Q: What does SevenNet-l3i5 (machine-learned potential) give for the neutral H interstitial in ditungsten boride (I4/mcm) (24-atom cell, B-rich)?
A: The E_f is 0.5 eV.

Q: What does MACE-MPA-0 (machine-learned potential) give for the (11-20) surface of WC-type MoN (P-6m2) (7.1 Å film)?
A: The E_surf is 2.1 J m-2.

Task: estimate the PBEsol+D3(BJ) result for KAlTe2 (I4/mcm).
Answer: highest zone-center phonon frequency of the computed cell 343.6 cm-1

Task: estimate the HSE06@PBE result for the cubic double perovskite BYNO(110) surface (12.0 Å film).
Answer: theoretical lowest direct band-gap energy E_dir 3.914 eV
Experiment gives bulk Ba2YNbO6 (Fm-3m) a band gap of 3.8 eV (powder, diffuse reflectance).